First-principles data

Compound & Space group & Case & Functional & Remark & Result & expt. \\
\hline
Fe7Pt2Co5 intermetallic & P4/mmm & - & GGA-PBEsol & - & magnetic moment 2.02 μB/atom & - \\
ordered Sn0.5Ge0.5 & Pmma & - & r²SCAN & - & density of states within about 0.4 eV of the Fermi level 0.089 states/eV per atom; shear modulus (Hill average) 33.27 GPa; Young's modulus (Hill average) 82.71 GPa; Poisson's ratio (Hill average) 0.243; Vickers hardness (empirical estimate) 5.024 GPa; longitudinal speed of sound in a polycrystal 4.218 km/s & - \\
UB2C & R-3m & - & GGA-PBEsol & - & lattice constant a 6.497 Å; lattice constant c 10.53 Å; density 10.55 g/cm³; mean distance to the nearest neighbour 1.735 Å & a = 6.537, c = 10.784 Å (β, rhombohedral, powder x-ray diffraction) \\
Pd2AuIn intermetallic & P4/mmm & - & MS1 & - & density of states within about 0.2 eV of the Fermi level 0.172 states/eV per atom; mean Fermi velocity 6.496 10⁵ m/s & - \\
V2Ni3Pd3 intermetallic & Fmmm & - & MACE-MPA-0 (machine-learned potential) & - & bulk modulus 193 GPa & - \\
bcc elemental tin & - & at 4.5 GPa & SCAN & - & volume 24.8 Å³/atom & Sn (I41/amd) at ambient pressure: volume = 27.05 Å³/atom (diffraction) \\
barium zirconium oxide (Ba4Zr3O10) & I4/mmm & - & mBJ & doubtful & hole mass (harmonic mean over directions) 1.753 m_e & - \\
Sn3Se4Te2 & P3m1 & on the lattice of Mo3Se4Te2 & optB88-vdW & - & density of states within about 0.2 eV of the Fermi level 0.571 states/eV per atom & - \\